{"compound": "tetragonal MgCu2Ga", "space_group": "P4/mmm", "method": "DFT (PBEsol)", "elastic Debye temperature θD [K]": 330.5}
{"compound": "B2 ScRu", "space_group": "Pm-3m", "method": "vdW-DF3-opt2", "calculated VBM–CBM gap [eV]": 0.00}
{"compound": "CdSiN2", "space_group": "I-42d", "method": "PET-OMAD-S (machine-learned potential)", "c44 [GPa]": 116.7, "Poisson's ratio (Voigt–Reuss–Hill average)": 0.301, "speed of sound (longitudinal, polycrystalline) [km s⁻¹]": 6.990, "transverse sound velocity vt of the polycrystalline aggregate [km s⁻¹]": 3.730, "elastic Debye temperature θD [K]": 545.6}
{"compound": "rhombohedral K2BaMoWO8", "space_group": "R3m", "method": "r2SCAN-L", "V/N [A^3/atom]": 17.2}
{"compound": "rhombohedral yttrium monoaluminate (YAlO3)", "space_group": "R32", "method": "MS1", "remark": "doubtful", "orientationally averaged effective hole mass (harmonic average) [m_e]": 1.729}
{"compound": "monoclinic strontium monoaluminate (SrAl2O4)", "space_group": "C2", "system": "biaxial ε∥ = -0.75%, (010) plane", "expt.": "unstrained SrAl2O4 (P21): optical gap 6.5 eV (onset of fundamental absorption in VUV spectra)", "method": "r2SCAN meta-GGA", "calculated direct band gap [eV]": 5.060}
{"compound": "Ga2Al3P5", "space_group": "I-4m2", "system": "on the lattice of Ga2Al3As5", "method": "DFT (PBEsol)", "calculated VBM–CBM gap [eV]": 1.44}
{"compound": "monoclinic ordered In0.2Al0.8Sb0.4P0.6", "space_group": "Cm", "method": "r2SCAN meta-GGA", "average bond length from Sb to its 4 closest atoms [Å]": 2.654, "average bond length from P to its 4 closest atoms [Å]": 2.447}
{"compound": "orthorhombic Cu2GeS2Te", "space_group": "Imm2", "system": "uniaxial [010] strain of +1%", "method": "HSE06 hybrid DFT", "calculated direct band gap [eV]": 1.264, "E_strain [meV per atom]": 0.631, "σ (uniaxial, tension positive) [GPa]": 0.945}
{"compound": "rhombohedral YGaCO", "space_group": "R-3m", "system": "lattice fixed to that of ScGaCO", "method": "HSE06 hybrid DFT", "calculated VBM–CBM gap [eV]": 1.35}
{"compound": "CdZnSSe", "space_group": "R3m", "method": "r2SCAN meta-GGA", "cell length a [Å]": 4.060, "cell length c [Å]": 40.33, "mass per unit volume [g/cm³]": 5.000, "average nearest-neighbour interatomic distance [Å]": 2.438}
{"compound": "rhombohedral Li4AgBr5", "space_group": "R3m", "method": "DFT-LDA", "V/N [A^3/atom]": 24.1}
{"compound": "monoclinic Zr6Ga2FeN3", "space_group": "C2/m", "method": "HSE06 hybrid DFT", "calculated VBM–CBM gap [eV]": 0.00}
{"compound": "Ni2AuIn", "space_group": "P4/mmm", "method": "r2SCAN meta-GGA", "mass per unit volume [g/cm³]": 12.40, "average nearest-neighbour interatomic distance [Å]": 2.688, "cell length a [Å]": 3.999, "cell length c [Å]": 3.592, "mean distance d_avg of the 12 nearest atoms from the Ni site [Å]": 2.735}
{"compound": "cubic IrRhZnGa", "space_group": "F-43m", "system": "+3% (110) biaxial strain, out-of-plane dimension fixed", "method": "r2SCAN meta-GGA", "remark": "without LO-TO splitting", "highest phonon wavenumber at q = 0 (without LO–TO splitting) [cm^-1]": 202}
{"compound": "TaGe2", "space_group": "P6222", "system": "+2.25% shear strain between [0001] and [1-100]", "expt.": "unstrained TaGe2 (C40, P6222): band gap 0 eV (a metal, no gap)", "method": "HSEsol", "calculated VBM–CBM gap [eV]": 0.00}
{"compound": "cubic TiTaCu2", "space_group": "Fm-3m", "method": "DFT-LDA", "c44 [GPa]": 65.36, "Poisson's ratio (Voigt–Reuss–Hill average)": 0.422}
{"compound": "tetragonal Rh2PdSn", "space_group": "I4/mmm", "method": "DFT-LDA", "V/N [A^3/atom]": 14.8}
{"compound": "orthorhombic HfNi5", "space_group": "Cmmm", "system": "biaxial ε∥ = +1.5%, (100) plane", "method": "DFT-LDA", "calculated VBM–CBM gap [eV]": 0.00}
{"compound": "rhombohedral ordered Cd0.8Zn0.2Te", "space_group": "R3m", "expt.": "Cd0.8Zn0.2Te (alloy, F-43m): optical gap 1.57 eV (300 K, transmission cut-on energy, optical transmission)", "method": "r2SCAN meta-GGA", "calculated VBM–CBM gap [eV]": 1.14}
{"compound": "half-Heusler TiIrAs", "space_group": "F-43m", "method": "DFT-LDA", "electron effective mass m* [m_e]": 0.19}
{"compound": "hexagonal Sn2CGe", "space_group": "P6_3mc", "system": "biaxial ε∥ = -3.6%, (10-10) plane", "method": "HSEsol", "calculated VBM–CBM gap [eV]": 0.00}
{"compound": "monoclinic AlInSi2O7", "space_group": "C2", "method": "DFT (PBEsol)", "GH [GPa]": 68.86, "Hill-averaged Young's modulus [GPa]": 182.4, "Poisson's ratio (Voigt–Reuss–Hill average)": 0.325, "speed of sound (longitudinal, polycrystalline) [km s⁻¹]": 7.794, "transverse sound velocity vt of the polycrystalline aggregate [km s⁻¹]": 3.971}
{"compound": "rhombohedral LaYS2", "space_group": "R3m", "method": "PET-OMat-S (machine-learned potential)", "c44 [GPa]": 57.95, "Poisson's ratio (Voigt–Reuss–Hill average)": 0.264, "speed of sound (longitudinal, polycrystalline) [km s⁻¹]": 5.209, "transverse sound velocity vt of the polycrystalline aggregate [km s⁻¹]": 2.949, "elastic Debye temperature θD [K]": 340.5}